DFT results

crystal, symmetry, case, measured, functional, remark, "calculated direct gap E_g,dir [eV]"
Cd2InNaS4 (100), I-42m, 12.1 Å film, -, HISS, -, 2.772
MoSSe3W, P2_1/m, -, -, HSE06+D3, -, 1.843
HgSe, Pmmn, "(100) surface, 6.5 Å film", bulk HgSe (F-43m): band gap = 0.0 eV (zero-gap material), HSE06, -, 1.420
In3Al2As4Sb, Imm2, "(100) surface, 8.5 Å film", -, HISS, -, 1.933
Pb4SnTe5, I4/mmm, -, "Pb0.8Sn0.2Te (alloy, Fm-3m): band gap = 0.21 eV (300 K, p-type, near-surface region, from extrapolation of capacitance curve, electrolyte capacitance-voltage)", HSE03, -, 0.788
Bi2S2Te, R-3m, "sheet, 2 layers", -, HSE06+D3, -, 1.892
Br2Cl4Rb2Zr (101), I4/m, 11.9 Å film, "bulk Br2Cl4Rb2Zr (alloy, Fm-3m): optical gap = 3.78 eV (optical band gap)", PBEsol, -, 3.206
HgS3SeZn3 (11-20), R3m, 3.9 Å film, -, r2SCAN, -, 2.499
BSe, Fmm2, "sheet, 4 layers", -, HISS, -, 4.290
4H-CSi (10-10), -, "10.7 Å film, hydrogen-capped", "bulk CSi (3C, F-43m): smallest direct gap = 6.0 eV (298 K)", PBEsol, -, 2.450
GaAl2PSb2, Imm2, "(100) surface, 8.4 Å film", -, N12-SX, -, 1.763
AsCuO2, P-1, "two-dimensional structure, 3 layers", -, rVV10, -, 1.422
HgK2Te2 (001), C2/m, 8.4 Å film, -, HSE06, -, 2.643
Hg5SeTe4, Cm, "(010) surface, 9.1 Å film", -, HSE06, "doubtful: the cells may differ in a second way, such as a distortion that only some of them made, so their differences needn't come from the stated change", 1.306
Ga2In3P4Sb (11-20), R3m, 6.2 Å film, -, HSE06, -, 1.036
GaIn3Se3Te, Pm, "two-dimensional structure, 2 layers", -, rev-vdW-DF2, -, 0.992